DFT results

Within HSE06, monoclinic Y2Ba2O5 [C2/m] is found to have a computed band gap of 4.35 eV.
As2S9 [R32] was studied in r2SCAN+rVV10, where its lowest hole effective mass in any crystal direction equals 4.72 m0, its highest hole effective mass in any crystal direction equals 44.26 m0, its magnitude of the exchange splitting of the valence band edge equals 0.00 eV and its VB1–VB2 splitting at the VBM equals 0.34 eV.
Within r2SCAN+rVV10, rhombohedral Cd4MgO5 [R-3m] is found to have a formation energy from the elements of -1.62 eV/atom.
orthorhombic Sc2TeSe2 [Fddd] was studied in HSE06, where its computed band gap equals 0.74 eV.
orthorhombic PtSrO3 [Cmcm] was studied in r2SCAN, where its atomic volume equals 12.5 Å³/atom.
rhombohedral Zn15OsC16O48 [R-3] was studied in r2SCAN, where its formation energy from the elements equals -1.51 eV/atom.
Within r2SCAN+rVV10, tetragonal Hf2Sc3N5 [I4/mmm] is found to have a bulk modulus B of 248 GPa.
hexagonal GaHf2 [P6_3/mmc] was studied in r2SCAN, where its density ρ equals 12.30 g/cm^3, its decomposition energy (negative if stable) equals 99 meV atom⁻¹, its energy of cohesion equals 5.55 eV/atom and its D(EF) equals 0.88 per eV per atom.
YBiS3 [P213] was studied in HSE06, where its computed band gap equals 2.70 eV.
Within r2SCAN, a (110) slab of orthorhombic Ni2Nb3Si [Imma] (non-spin-polarized) is found to have a surface formation energy of 2.51 J/m².
Within HSE06, CdAl2SiN4 [Pmn21] is found to have a formation energy from the elements of -1.04 eV/atom.
Within r2SCAN, CaSnTeO6 [P312] is found to have an atomic volume of 13.4 Å³/atom.
CdZn2MnN16H32Cl8 [P2/m] was studied in r2SCAN+rVV10, where its bulk modulus B equals 30 GPa.
Within HSE06, orthorhombic InLiS2 [Pna2_1] is found to have a computed band gap of 3.36 eV. Experiment gives it a band gap of 3.56 eV (295 K, optical transmittance).
A neutral vacancy on the Pd sublattice in cubic Pd17Sr7 [P-43m] (in the palladium-rich limit) was studied in r2SCAN, where its formation enthalpy equals -0.10 eV.
rhombohedral Zr7Cs3BCl20 [R-3c] was studied in HSE06, where its computed band gap equals 1.92 eV.
Within r2SCAN, V2In2N [R-3m] is found to have a net spin moment of 0.00 Bohr magnetons per atom.
orthorhombic SnAl2S4 [Pccn] was studied in r2SCAN+rVV10, where its net spin moment equals 0.00 Bohr magnetons per atom.
Within r2SCAN, orthorhombic Nb3N5 [Cmcm] is found to have a formation energy from the elements of -1.07 eV/atom.
monoclinic PdFe [C2/m] was studied in r2SCAN, where its density ρ equals 9.80 g/cm^3, its decomposition energy (negative if stable) equals 37 meV atom⁻¹, its energy of cohesion equals 4.47 eV/atom and its D(EF) equals 0.67 per eV per atom.
The (010) surface of Ba8Hf3Ta4O24 [Cmmm] was studied in r2SCAN (remark: may be polar), where its surface formation energy equals 1.27 J/m².
The (20-21) surface of HgXe35 [P-6m2] was studied in r2SCAN+rVV10, where its surface formation energy equals 0.07 J/m².
Within r2SCAN, a (0001) slab of rhombohedral Ti3Si2N6 [R-3m] is found to have a work function Φ of 5.07 eV.
Within r2SCAN+rVV10, orthorhombic NbTaO5 [Pmc2_1] is found to have an atomic volume of 12.2 Å³/atom.